With r2SCAN, we obtain for titanium vanadium germanide (TiVGe4) (F222) (ε = +3% along [010], all other strain components zero) a calculated bandgap energy of 0.00 eV. With PBE, we obtain for a sheet of Tl2Ga2SSe3 an average nearest-neighbour interatomic distance of 2.584 Å, a thickness excluding van der Waals radii of 5.234 Å, a cell length a of 3.952 Å, a b-axis lattice constant of 6.840 Å and a mean Tl-site bond distance (CN = 4) of 2.654 Å. Calculations on MoCo2 intermetallic (Fd-3m) with r2SCAN yield a density of states N(E) averaged over approximately E_F ± 0.2 eV of 0.973 states/eV per atom, a spin polarization near the Fermi level of -25.34 % and a maximum site-projected spin moment of 1.832 μB. Calculations on Ag2Co2AlGaO6 (Pmm2) (spins ferromagnetic) with rev-vdW-DF2 yield a magnetic moment of 0.51 Bohr magnetons per atom. With PBEsol, we obtain for In2Al2S5O (C2) (+2% uniaxial strain along [100]) an electron effective mass of 0.14 m0. With GW (G₀W₀@PBEsol), we obtain for potassium arsenide (K3As) (Fm-3m) (biaxially strained by +2% in the (110) plane) a calculated lowest direct bandgap of 1.142 eV. Calculations on SrZrSi2 (Amm2) (+1% biaxial strain in the (001) plane) with r2SCAN yield a calculated bandgap energy of 0.00 eV. Calculations on CN3Ta2Ti2 (Pmm2) with PBE yield a theoretical density of 10.24 g/cm³, an average nearest-neighbour interatomic distance of 2.150 Å, a cell length a of 3.080 Å, a b-axis lattice constant of 4.360 Å, a c lattice constant of 6.175 Å and a mean Ta-site bond distance (CN = 6) of 2.197 Å. Calculations on Ti4CN3 (Cmmm) (+3.6% uniaxial strain along [001], other dimensions held) with LDA yield a density of states N(E) averaged over approximately E_F ± 0.2 eV of 0.397 states/eV per atom. Calculations on cesium lead oxide (Cs2PbO3) (Cmcm) with PBE yield a mean atomic volume of 23.7 Å3/atom. Calculations on WC-type NNb (P-6m2) (biaxially strained by +0.75% in the (0001) plane) with PBEsol yield a mean atomic volume of 10.8 Å3/atom. In the lab, unstrained NNb (P-6m2) shows a volume of 10.44 Å³/atom (diffraction). With MACE-MPA-0 (machine-learned potential), we obtain for As2Pd3Se2 (C2/m) a Hill-averaged shear modulus G_H of 14.36 GPa and an aggregate Young's modulus Y (VRH) of 38.89 GPa. With rev-vdW-DF2, we obtain for tin platinum selenide (Sn2PtSe6) (P-3m1) (P = 6 GPa) a mean atomic volume of 22.1 Å3/atom. Calculations on magnesium cadmium telluride (MgCdTe2) (I-42d) (ε = +3% along [001], all other strain components zero) with PBE yield a strain energy of 4.127 meV atom⁻¹ and a tension-positive uniaxial stress of 1.331 GPa. With PBEsol, we obtain for AlBN2 (P3m1) a theoretical density of 3.327 g/cm³, an average nearest-neighbour interatomic distance of 1.641 Å, a cell length a of 2.851 Å, a c lattice constant of 4.665 Å and a mean Al-site bond distance (CN = 4) of 1.823 Å. With PBE, we obtain for Ag2TaNbO6 (R3) (+2% biaxial strain in the (11-20) plane, other dimensions held) an average nearest-neighbour interatomic distance of 2.026 Å, a shortest O–neighbor distance in the first coordination shell of 1.898 Å and a longest O bond length in the first coordination shell of 2.215 Å. Calculations on gadolinium cobalt germanide (GdCo6Ge6) (Cmcm) with PBE+U yield a heat of formation of -0.32 eV/atom. Calculations on Bi3S3SbTe3 (R3m) with LDA yield a mean atomic volume of 28.2 Å3/atom. With PBEsol, we obtain for LaGa3 intermetallic (Pm-3m) (remark: doubtful) a density of states N(E) averaged over approximately E_F ± 0.2 eV of 0.508 states/eV per atom. With AM05, we obtain for Bi2Te3 (R-3m) a calculated bandgap energy of 0.24 eV. Measurements on it find a band gap of 0.15 eV (0 K). With MACE-MPA-0 (machine-learned potential), we obtain for SrCaZrTiO6 (P-42c) a total energy with respect to the I-4-ordered phase of 13.47 meV atom⁻¹. Calculations on manganese iridium nickel nitride (Mn6IrNiN2) (P4/mmm) (P = 2.5 GPa) with PBE yield a density of states N(E) averaged over approximately E_F ± 0.2 eV of 1.139 states/eV per atom. With PBEsol, we obtain for wurtzite MgO (cell parameters taken from ZnO) (remark: without LO-TO splitting) a highest-frequency Γ mode without LO–TO splitting of 533 cm-1. As measured, unstrained MgO (rocksalt, Fm-3m) has a highest zone-centre phonon of 396 cm⁻¹ (single crystal, 300 K, infrared spectroscopic ellipsometry). With r2SCAN, we obtain for Ag2ZnSnH8 (P3m1) a heat of formation of 0.48 eV/atom. With rVV10, we obtain for In3GaSe3S (P3m1) a mean atomic volume of 28.8 Å3/atom. Calculations on C2Ge4Si5Sn (Pm) with PBEsol yield a heat of formation of 0.24 eV/atom. Calculations on C2SiTi (R3m) (ε_[11-20] = -0.8%, uniaxial) with GLLB-SC (remark: doubtful) yield an orientationally averaged effective hole mass (harmonic average) of 1.317 m0. Calculations on BiInS2Te (Imm2) (P = 1 GPa) with PBE+D3(BJ) yield a calculated lowest direct bandgap of 1.194 eV. With PBEsol, we obtain for AlGaPSb (Pmm2) (remark: doubtful: the gap is so narrow that the bands may be inverted) an electron effective mass of 0.15 m0. With PW91, we obtain for InGa5As6 (Cm) (remark: doubtful: it includes the strain energy of another functional's geometry) a heat of formation of -0.32 eV/atom. Calculations on TaMo3S8 (Imm2) with r2SCAN+D3(BJ) yield a cell length a of 3.214 Å, a b-axis lattice constant of 24.39 Å, a c lattice constant of 5.569 Å, a theoretical density of 5.517 g/cm³, an average nearest-neighbour interatomic distance of 2.411 Å and a shortest Mo–neighbor distance in the first coordination shell of 2.409 Å. With r2SCAN, we obtain for barium zirconium titanium oxide (Ba3ZrTi2O9) (P4mm) a cell length a of 4.080 Å, a c lattice constant of 12.20 Å, a theoretical density of 6.075 g/cm³ and an average nearest-neighbour interatomic distance of 2.159 Å.